formula  symmetry  case  theory  volume per atom [Å³/atom]  experiment
Be2Zn3S3Se2  R3m  -  PET-OMAD-S (machine-learned potential)  18.4  -
WMoO₆  P4/nmm  -0.5% biaxial strain in the (110) plane  DFT-PBE  14.2  -
CaOsO₂Se  P4/mmm  -  DFT (LDA)  15.7  -
In2Si2O7  C2/m  -  SevenNet-l3i5 (machine-learned potential)  12.4  volume 11.89 Å³/atom (300 K, diffraction)